First-principles data

Crystal  Space group  Case  Functional  Calculated band gap [eV]  measured
NiSe₆I₂  P1̄  -  HSE06  1.6  -
L12 Mn₃Pt  Pm3̄m  -1.2% uniaxial deformation along [110]  HSE06  0.0  unstrained Mn3Pt (cubic L1_2, Pm-3m): band gap = 0 eV (metallic, no gap)
Ba₄PBiO  I4mm  shear strain of +1.5% between the [100] and [001] directions  PBEsol+D3(BJ)  0.5  -
ordered ZnS₀.₈Te₀.₂  R3m  at 4.5 GPa  TASK  1.7  -
cotunnite HfO₂  -  -1.2% (001) biaxial strain  RS-DDH  5.1  unstrained HfO2 (phase not stated): band gap = 5.8 eV
Zn₂PCl₂  C2/m  -  HSE06  3.2  -
SiSe₂F₅  C2/m  -  HSE06+D3(BJ)  0.0  -
IrCoCuAl  F4̄3m  -  r²SCAN+rVV10  0.0  -
oP10-FeB₄  -  -  LDA  0.0  band gap = 0 eV (a metal, no gap)
CdSiN₂  I4̄2d  -  PBE0  3.7  -
ordered NaMgAs₀.₅Sb₀.₅  P4mm  -  N12  0.4  -
ZrCl₃Br  Pmn2₁  -  B3LYP  5.4  -
ordered Mg₀.₅Zn₀.₅MoN₂  P3̄m1  -  HSE06  1.4  -
CrB-type VB  -  -2.4% uniaxial deformation along [010]  MN12-L  0.0  unstrained VB (Cmcm): band gap = 0 eV (metallic, no gap)
Pb₃SnO₆  R3̄  +2% uniaxial deformation along [112̄0]  r²SCAN+rVV10  1.2  -
ordered Sn₀.₂₅Si₀.₂₅Ge₀.₅  P3m1  -  HSE06  0.0  -